Computed values

Crystal & Symmetry & System & Theory & Remark & Result & experiment \\
\hline
Fe4GeSi3 & R3 & +1% biaxial strain in the (0001) plane & GGA-PBE & - & lattice constant a 6.431 Å; c-axis length 7.822 Å; density 6.761 g/cm³; mean nearest-neighbour distance 2.310 Å; shortest Si nearest-neighbour distance 2.303 Å; longest Si bond length in the first coordination shell 2.827 Å & - \\
V2MoO8 & - & sheet, +1% uniaxial strain along a shortest lattice vector & HSE & doubtful & E_vac − E_CBM 6.89 eV & - \\
VFe2Co & P4/mmm & +1.5% [100] uniaxial strain & MACE-MPA-0 (machine-learned potential) & - & strain energy Es 0.934 meV per atom; uniaxial stress (tension positive) 1.665 GPa & - \\
VGeSi & F222 & - & GGA-PBEsol & - & E_form -0.36 eV atom⁻¹ & - \\
Ge3Si & P3m1 & - & PET-OMat-S (machine-learned potential) & - & atomic volume 22.9 A^3/atom & - \\
Cs2AgYF6 & Fm-3m & - & GGA-PBEsol & - & atomic volume 19.3 A^3/atom & - \\
zinc metastannate & R3c & (0001)-plane biaxial strain: +1% & PBE+D3(BJ) & doubtful & directionally averaged hole effective mass (harmonic mean) 3.412 m0 & - \\
CrB-type yttrium monosilicide & Cmcm & (100)-plane biaxial strain: +2.4% & GGA-PBE & - & longest Si bond length in the first coordination shell 2.554 Å; εzz (z normal to the (100) plane) -1.528 % & - \\
B1 hafnium carbide & - & - & GGA-PBEsol & - & atomic volume 12.2 A^3/atom & - \\
MgNbPBr & Pmm2 & - & r²SCAN & doubtful: it includes the strain energy of another functional's geometry & E_form -0.25 eV atom⁻¹ & - \\
MnFePd6 & P4/mmm & - & BLYP & doubtful: it includes the strain energy of another functional's geometry & E_form -0.18 eV atom⁻¹ & - \\
Cu2GaAlO4 & C2/m & - & PBE+U & - & average electron effective mass 0.45 m0 & - \\
anatase-type zirconia & - & - & GGA-PBEsol & without LO-TO splitting & ω_max(Γ) 616 cm^-1 & ZrO2 (monoclinic, P21/c): highest zone-centre phonon = 753 cm⁻¹ (powder, Raman spectroscopy) \\
Mg2Cd2HgS5 & R3m & -1.5% [0001] uniaxial strain & GGA-PBEsol & - & atomic volume 23.9 A^3/atom & - \\
MoCoNiSi6 & I4mm & - & WC & - & N(E) within ~0.2 eV of EF 0.333 states/eV per atom & - \\
CaIn2Si2 & P4mm & +1% biaxial strain in the (001) plane & GGA-PBEsol & - & atomic volume 27.4 A^3/atom & - \\
hcp Tm & P63/mmc & - & LDA & - & net magnetic moment μ 1.13 μB/atom & saturation moment per atom = 7.14 μB (extrapolated to 0 K) \\
PbSrHfSnO6 & Pmmm & under 9 GPa pressure & GGA-PBE & - & average electron effective mass 0.51 m0 & - \\
ZrW2MoN4 & P2/m & +0.8% [100] uniaxial strain & GGA-PBEsol & - & longest Zr bond length in the first coordination shell 2.257 Å; mean lateral strain ε_lat -0.221 % & - \\
CuAu-ordered GaAlN2 & - & - & HSE06@PBE & - & theoretical energy gap 4.17 eV & - \\
TiSi3O8 & C2/m & - & r²SCAN & - & atomic volume 8.4 A^3/atom & - \\
beta-stannous fluoride & - & - & GGA-PBE & - & average electron effective mass 0.66 m0 & - \\
Cu6SnGe & Pmm2 & +3% [001] uniaxial strain & LDA & - & N(E) within ~0.2 eV of EF 0.289 states/eV per atom & - \\
Ca2FeO3F & P4/nmm & - & r²SCAN & - & net magnetic moment μ 0.00 μB/atom & - \\